DFT results

Within r2SCAN, tribasic sodium phosphate (Na₃PO₄) (space group Pnma) is found to have a V/N of 13 Å3/atom.
Within r2SCAN, PrDyO₂Te (space group P4/nmm) (temperature: 300) is found to have a largest principal value of the r2SCAN BTE lattice thermal conductivity tensor at room temperature of 6.50 W/mK, an isotopically pure average lattice thermal conductivity at room temperature (r2SCAN, BTE) of 4.94 W/mK, a four-phonon contribution to the total scattering rate of heat-carrying phonons at room temperature (BTE, r2SCAN) of 11 % and a phonon mean free path at which the normalized cumulative κL reaches 0.5 (BTE with r2SCAN, T = 300 K) of 7.6 nm.
Within r2SCAN, SrMgPF (space group P4/nmm) is found to have a net magnetization of 0.0 μB/atom.
CsRe₂P₂ (space group I4/mmm) was studied in r2SCAN+rVV10, where its calculated E_gap equals 0.0 eV.
cesium hexafluorotantalate(V) (CsTaF₆) (space group R3̄) was studied in r2SCAN+rVV10, where its density ρ equals 5.18 g/cc, its E_compound − E_competing phases equals -62 meV per atom and its energy of cohesion equals 5.37 eV per atom.
hexagonal germanium monoselenide was studied in HSE06, where its calculated E_gap equals 0.3 eV. Experiment gives GeSe (P63mc) an optical gap of 0.5 eV (nanostructure, doped, 295 K, synchrotron FTIR absorbance).
Within r2SCAN, Zr₃InB (space group Pm3̄m) is found to have a calculated E_gap of 0.0 eV.
Within HSE06, HgSCN (space group C2/m) is found to have a calculated E_gap of 3.3 eV.